DFT results

Task: estimate the r²SCAN+SOC result for monoclinic Ba$_4$Sn$_2$Bi$_5$ [P2/m] (remark: doubtful: it includes the strain energy of another functional's geometry).
Answer: energy of formation -0.80 eV per atom

Q: What does PBEsol give for tetragonal La$_2$ScInN [P4/mmm]?
A: The elastic constant C33 is 141.2 GPa, the elastic constant C44 is 55.92 GPa, the Poisson's ratio (Hill average) is 0.261, the longitudinal speed of sound in a polycrystal is 4.706 km/s, the transverse speed of sound in a polycrystal is 2.675 km/s and the elastic Debye temperature is 310.0 K.

Task: estimate the r²SCAN result for rhombohedral Hf$_3$Si$_4$C$_7$ [R3m] (on the lattice of Ti3Si4C7).
Answer: theoretical smallest direct gap 1.180 eV

Task: estimate the PBEsol result for Nb2Mo3Ru3 [Cmmm].
Answer: volume 15.2 Å³ per atom

Task: estimate the r²SCAN result for CV2 [Pbcn] (at 10 GPa).
Answer: lattice constant a 4.457 Å, lattice constant b 5.682 Å, lattice constant c 4.947 Å, density 6.037 g/cm³, mean distance to the nearest neighbour 1.983 Å and shortest distance from V to its first shell of neighbours 1.983 Å
When CV2 (Pbcn) is measured, a = 4.57, b = 5.742, c = 5.026 Å (diffraction, on the paper's own axes). When CV2 (hexagonal close-packed, P63/mmc) at ambient pressure is measured, the density is 5.665 g/cm³.

Task: estimate the PBEsol result for monoclinic SrMg3PbN4 (strontium magnesium lead nitride) [Cm] (remark: doubtful).
Answer: hole mass (harmonic mean over directions) 1.092 m_e

Task: estimate the r²SCAN result for rhombohedral RbKSrCr$_2$O$_8$ [R3m] (+3% biaxial strain in the (0001) plane).
Answer: mean electron mass 3.09 electron masses

Task: estimate the PET-MAD-S 1.6 (machine-learned potential) result for Ti2Ta5 [R-3m] (+1% uniaxial strain along [11-20]).
Answer: energy relative to the unstrained cell 0.385 meV/atom and uniaxial stress, positive in tension 0.655 GPa

Q: What does PBEsol give for hexagonal CaAuP [P$\bar{6}$m2] (remark: doubtful: it includes the strain energy of another functional's geometry)?
A: The energy of formation is -0.91 eV per atom.

Q: What does PBEsol give for monoclinic AlSc$_2$InN$_4$ [P2/m]?
A: The shear modulus (Hill average) is 129.6 GPa, the Young's modulus (Hill average) is 323.1 GPa, the Poisson's ratio (Hill average) is 0.246, the longitudinal speed of sound in a polycrystal is 8.377 km/s and the transverse speed of sound in a polycrystal is 4.859 km/s.

Task: estimate the PBEsol result for tetragonal PbMgS$_2$ [I$\bar{4}$2d].
Answer: volume 27.9 Å³ per atom

Q: What does HSE06 give for Cd5SSeTe3 [No. 160] (+4.5% biaxial strain in the (0001) plane, other dimensions held)?
A: The mean distance to the nearest neighbour is 2.775 Å, the shortest distance from Te to its first shell of neighbours is 2.879 Å and the longest distance from Te to its first shell of neighbours is 2.884 Å.